{"compound": "colquiriite-type LiCaVF6", "method": "HSE06", "remark": "the magnetic order is undecided", "largest atomic moment [μB]": 1.55, "magnetisation [T]": 0.21, "lead of parallel spins over the best other order [meV per magnetic atom]": 0.0}
{"compound": "AlSiP3", "space_group": "Pnma, orthorhombic", "method": "the RPA on a reaction (on r²SCAN's orbitals)", "energy given off on taking up O2 by the RPA [eV per molecule]": 9.12}
{"compound": "(10-11) Sc2GeN surface", "space_group": "P6_3/mmc, hexagonal", "method": "r²SCAN+rVV10", "surface energy [J/m²]": 1.71}
{"compound": "palladium diarsenide", "space_group": "C2/c, monoclinic", "method": "HSE06", "volume [Å³ per atom]": 19.8, "measured": "PdAs2 (Pa-3): volume 17.87 Å³/atom (diffraction)"}
{"compound": "CsNbSBr4", "space_group": "C2, monoclinic", "method": "r²SCAN+rVV10", "net magnetic moment [μB per atom]": 0.00}
{"compound": "BaLa2O4", "space_group": "Pnma", "method": "HSE06", "volume [Å³ per atom]": 17.9}
{"compound": "calcium orthostannate", "space_group": "Pbam, orthorhombic", "method": "GW (G0W0 from r²SCAN)", "computed band gap [eV]": 5.18, "measured": "band gap 5.05 eV"}
{"compound": "Ni2TiIn", "space_group": "Fm-3m", "method": "r²SCAN", "density [g/cm³]": 8.33, "energy above competing phases [meV/atom]": 24, "cohesive energy [eV/atom]": 4.45, "states at Fermi level [per eV per atom]": 0.87}
{"compound": "Ag3F5", "space_group": "C2/m, monoclinic", "method": "r²SCAN", "remark": "the magnetic order is undecided", "largest atomic moment [μB]": 0.43, "magnetisation [T]": 0.10, "size of the spin polarisation at Fermi level [%]": 100}
{"compound": "Mn2VGa", "space_group": "Fm-3m, cubic", "system": "double counting: fixed, bands: r2scan, kelvin: 600", "method": "r²SCAN+DMFT at 600 K with a fixed double counting", "magnetic ions' share of the states at the poorer edge of the gap by DMFT, taken as 0 if there is no gap or a wide band sets it [%]": 0.00}
{"compound": "Tl6TeO12", "space_group": "R-3, rhombohedral", "method": "r²SCAN", "net magnetic moment [μB per atom]": 0.00}
{"compound": "ScTi9N9", "space_group": "P-1, triclinic", "method": "r²SCAN", "density [g/cm³]": 5.19, "energy above competing phases [meV/atom]": 18, "cohesive energy [eV/atom]": 6.60, "states at Fermi level [per eV per atom]": 0.40}
{"compound": "rhombohedral tricalcium silicate", "space_group": "R3m, rhombohedral", "method": "diffusion Monte Carlo on cohesion (with LDA's fixed nodes, against r²SCAN)", "correction by diffusion Monte Carlo to the cohesive energy [eV per atom]": -0.10}
{"compound": "BaSrFe4O7", "space_group": "Cc, monoclinic", "method": "derived from the RPA on the spins' coupling (on r²SCAN+U's orbitals)", "lead of the best antiparallel order over parallel spins by the RPA [meV per magnetic atom]": 124}
{"compound": "Zn2SnSiAs4", "space_group": "I-4, tetragonal", "method": "r²SCAN+rVV10", "formation energy [eV per atom]": -0.25}
{"compound": "Ag2Au3", "space_group": "P4/m, tetragonal", "method": "PBEsol", "computed band gap [eV]": 0.00}